First-principles data

Formula, Space group, System, Functional, Remark, Result, lab value
BaLaTi₂O₆, No. 225, -, SevenNet-0 (machine-learned potential), -, VRH shear modulus G 74.26 GPa; E_VRH 192.8 GPa; second-order elastic constant C11 256.8 GPa; second-order elastic constant C12 110.1 GPa; second-order elastic constant C44 74.87 GPa; ν_VRH 0.298, -
IrCu₂Al₆, No. 10, at p = 16 GPa, PET-OMAD-S (machine-learned potential), -, atomic volume 14.5 A^3/atom, -
AlSb, F-43m, -, DFT-PBEsol, -, atomic volume 29.2 A^3/atom, volume = 28.86 Å³/atom (diffraction)
PtNiCu₂, No. 12, -, DFT-PBE, without LO-TO splitting, highest Γ-point phonon frequency 245 cm^-1, -